DFT results

crystal & symmetry & system & functional & remark & result & experimental value \\
\hline
hexagonal InLuZn & No. 189 & - & r2SCAN & - & calculated VBM–CBM gap 0.00 eV & - \\
monoclinic H2Pb2Se2BrCl & No. 8 & - & rVV10 & - & E_form -0.58 eV/atom & - \\
tetragonal rubidium telluride & No. 129 & - & HSE06 & - & calculated E_g (direct) 2.381 eV & - \\
Rh2FeAl & P4/mmm & - & v2-sregTM & - & net magnetic moment μ 1.05 Bohr magnetons per atom & - \\
cubic MgAgSn & No. 216 & - & PBEsol & - & elastic constant C44 29.45 GPa; polarization-averaged intraband plasma energy 6.679 eV; directionally averaged resistivity–mean free path product 11.83 10⁻¹⁶ Ω m²; VRH Poisson's ratio 0.331; polycrystalline longitudinal sound velocity 3.943 km/s; S-wave velocity of the polycrystalline material 1.981 km/s & - \\
TaNb3Pd4 & I4/mmm & - & PBEsol & - & bulk modulus B_0 218 GPa & - \\
NaAgS & P4/nmm & - & PBEsol & - & bulk modulus B_0 48 GPa & - \\
tetragonal hafnium diphosphide & No. 129 & - & SevenNet-l3i5 (machine-learned potential) & - & lowest optical-branch frequency at the BZ center (negative for an imaginary mode) -160.3 cm^-1 & - \\
rhombohedral copper aluminum disulfide & No. 166 & - & PET-OMAD-S (machine-learned potential) & - & average volume per atom 18.2 Å3/atom & CuAlS2 (I-42d): volume = 18.38 Å³/atom (diffraction) \\
trigonal PbHg7SSe7 & No. 156 & - & r2SCAN & - & E_form -0.26 eV/atom & - \\
hexagonal TaV2C & No. 194 & - & HSE06 & - & density of electronic states g(E) within roughly 0.2 eV on either side of the Fermi level 0.708 states/eV per atom & - \\
monoclinic Cr2Ta2C3 & No. 12 & - & r2SCAN & - & E_form -0.42 eV/atom & - \\
monoclinic NaLi3H4Se4 & No. 5 & - & r2SCAN & - & average volume per atom 19.7 Å3/atom & - \\
trigonal NbTa2Mo6 & No. 162 & - & PBEsol & - & bulk modulus B_0 254 GPa & - \\
hexagonal Zr4B2SbS & No. 187 & - & PBEsol & doubtful & ab-plane electron-phonon resistivity at 300 K 23.96 μΩ·cm; ρ_c (phonon-limited, 300 K) 73.73 μΩ·cm; average distance an electron travels between collisions at 300 K 7.468 nm & - \\
tetragonal Pt5Au & No. 123 & +2.4% biaxial strain in the (001) plane, other dimensions held & HSE06 & without LO-TO splitting & highest Γ-point phonon frequency 169 cm^-1 & - \\